[MN15-L] Ti2TaMoNb2C6 [C2, #5], -1.5% (001) biaxial strain: DOS near EF (about ±0.4 eV) = 0.300 states/eV per atom
[rigid-ion Morse (force field)] orthorhombic perovskite CaTiO3: volume = 11 Å³/atom [experiment: volume 11.18 Å³/atom (298 K, diffraction)]
[GGA-PBEsol] BaCaZn2Sn2 [P-3m1, #164]: second-order elastic constant C33 = 44.10 GPa, second-order elastic constant C44 = 33.75 GPa, polarization-averaged intraband plasma energy = 2.882 eV, ħω_p,ab = 3.063 eV, ρ0λ averaged over transport directions = 39.40 10⁻¹⁶ Ω m², in-plane ρ0 × λ (⊥ c) = 36.70 10⁻¹⁶ Ω m²
[PBEsol+SOC] Ge2Si [I-4m2, #119], +3% shear, axes [001] and [110]: calculated minimum vertical band gap = 0.261 eV
[GGA-PBEsol] MgCdZn2Te4 [R3m]: directionally averaged hole effective mass (harmonic mean) = 0.240 m₀, modulus of rigidity (Hill average) = 16.63 GPa, polycrystalline Young's modulus (Hill) = 44.20 GPa, second-order elastic constant C11 = 66.44 GPa, second-order elastic constant C12 = 32.36 GPa
[r²SCAN] W3Mo [Cmmm]: volume = 16 Å³/atom
[mBEEF] IrCuAl3 [I4mm, #107]: calculated band gap = 0.0 eV
[MACE-MPA-0 (machine-learned potential)] Mg6Cu2Pd [P-3m1, #164] (remark: without LO-TO splitting): ω_max(Γ) = 286 cm⁻¹